tetragonal TlInSe2 (I4/mcm) by revPBE+D3 → unit-cell parameter a 7.986 Å, c-axis lattice parameter 6.853 Å; vs experimental value: a = 8.075, c = 6.847 Å (diffraction)